Computed values

InGaSe2 in R3m, sheet, 2 layers by PBE+D3(BJ) (remark: doubtful) → electron affinity 4.67 eV
hexagonal Ta2NbV3N6 in P-6 by PET-MAD-S 1.6 (machine-learned potential) → bulk modulus 309 GPa
rhombohedral Li2MgMn3O8 in R-3m, vanadium incorporated on the Mn sublattice, 1 of 6 replaced by DFT-PBE (remark: doubtful: the moment doesn't fit the electron count, so bands are partly filled on this k-mesh) → net spin moment of the cell 15.75 μB, largest spin moment on one atom 2.500 μB
orthorhombic ordered Si0.5Ge0.5 in Imm2, (010) facet, H-terminated 19.4 Å slab by SCAN → ionization energy 4.49 eV
monoclinic Li3LaCSe in Cm, point defect P_{Se}, 1 of 4 replaced by DFT-PBE → lattice constant a 6.992 Å, lattice constant b 4.035 Å, lattice constant c 6.736 Å, mean distance from the doped site to its 7 nearest neighbours 2.555 Å, change in volume per atom -1.059 %
hexagonal diamond Sn in P6_3/mmc, (0001) facet, H-terminated 7.6 Å slab by DFT-r2SCAN → computed smallest direct gap 0.378 eV; vs expt.: bulk Sn (Fd-3m): band gap 0 eV (at an unstated temperature)
trigonal WMo3S4Se4 in P3m1, neutral point defect V_{S} (site 3 of 4), 36-atom supercell, referenced to the pure elements by MACE-MPA-0 (machine-learned potential) (remark: doubtful: it includes the strain energy of another functional's geometry) → formation energy 2.40 eV
monoclinic BiSb3STe5 in Cm by PBE0 → computed band gap 0.86 eV
Sc2GaN3 in I4/mmm, Cd substituting for Ga, 1 in 5 by vdW-DF-cx → computed widest gap near the Fermi level 0.474 eV, computed gap between filled and empty levels 0.000 eV
Ti2Ga in P63/mmc, (10-10) surface, 15.5 Å film by DFT-PBEsol → density of states within about 0.2 eV of the Fermi level 1.413 states/eV per atom
trigonal ZrTi2N3 in P-3m1, (10-10) facet, 8.0 Å thick by DFT-PBE → work function 4.01 eV
orthorhombic TiNbO4 in Cmmm, (010) facet, 10.1 Å thick by RPBE → density of states within about 0.2 eV of the Fermi level 0.577 states/eV per atom
monoclinic Bi4Sb2STe8 in C2/m, nanosheet, 1L by DFT-HSE06 → ionization energy 5.50 eV
WMo2SnTe8 in Pm by DFT (LDA) (remark: doubtful: it includes the strain energy of another functional's geometry) → formation energy -0.04 eV/atom
trigonal TaWS4 in P-3m1, point defect Nb_{Ta}, 1 of 6 replaced by PBE+D3(BJ) → substitution energy 0.00 eV
monoclinic ZrO2 in P21/c, neutral O vacancy (3-fold site), 24-atom cell, Zr-rich by DFT-PBEsol → formation energy 0.96 eV
Na3AuS2 in R-3c, Ni substituting for Au, 1 in 4 by PET-OMat-S (machine-learned potential) → substitution energy 0.99 eV
monoclinic Ba2H6CoO6 in P2_1/c, neutral point defect V_{H} (site 3 of 3), supercell of 30 atoms by DFT-HSE06 (remark: doubtful) → computed widest gap near the Fermi level 3.175 eV
MgYGa in P-62m, (10-10) surface, 18.5 Å film by DFT (LDA) → work function 3.43 eV
hexagonal VWN2 in P-6m2 by SCAN → density of states within about 0.4 eV of the Fermi level 0.450 states/eV per atom
CrPb2O5 in C2/m, neutral O vacancy (site 3 of 4), 32-atom cell by DFT-r2SCAN → net spin moment of the cell 2 μB, largest spin moment on one atom 0.767 μB
Mn3Ge in Pm-3m, neutral Mn vacancy, 32-atom cell, Mn-rich by DFT-PBEsol → formation energy 1.56 eV
C16 Zr2Ni, (101) facet, 8.2 Å thick by DFT-PBE → surface energy 1.75 J/m2
orthorhombic Zr2NiZnGe2 in Immm by SevenNet-l3i5 (machine-learned potential) → volume 16.7 Å³/atom
In2SbAs in P-4m2, neutral As interstitial, 32-atom cell by DFT (LDA) (remark: doubtful: the moment doesn't fit the electron count, so bands are partly filled on this k-mesh) → net spin moment of the cell 0.706 μB, largest spin moment on one atom 0.164 μB
tetragonal CuAuSn in I4/mmm, (100) facet, 8.1 Å thick by DFT-PBEsol → mean distance to the nearest neighbour 2.626 Å, distance between the film's outermost nuclei 6.029 Å, shortest distance between two atoms 2.574 Å
monoclinic Ge3Sn2SiN8 in Pm by vdW-DF-C09 (remark: doubtful) → hole mass (harmonic mean over directions) 1.618 m_e
KAlF4, (100) film, about 7 Å thick (on the ordered crystal's own axes), with Br for the outermost F by HSEsol → computed band gap 5.69 eV
orthorhombic K2GeAs2 in Ibam, neutral point defect V_{K}, supercell of 30 atoms by DFT-PBE → computed widest gap near the Fermi level 0.918 eV, computed gap between filled and empty levels 0.000 eV
trigonal GeSiCSn in P3m1, (11-20) facet, 7.4 Å thick by DFT-PBE (remark: doubtful: the gap is so narrow that the bands may be crossed or inverted) → computed smallest direct gap 0.138 eV
tetragonal LaAuAl3 in I4mm by rSCAN → density of states within about 0.4 eV of the Fermi level 0.265 states/eV per atom
tetragonal ordered CsI0.5Br0.5 in I4/mmm, neutral point defect V_{Br}, 32-atom supercell at -0.8% equibiaxial strain parallel to (001), pure elements as reservoirs by PET-OMat-S (machine-learned potential) → formation energy 3.60 eV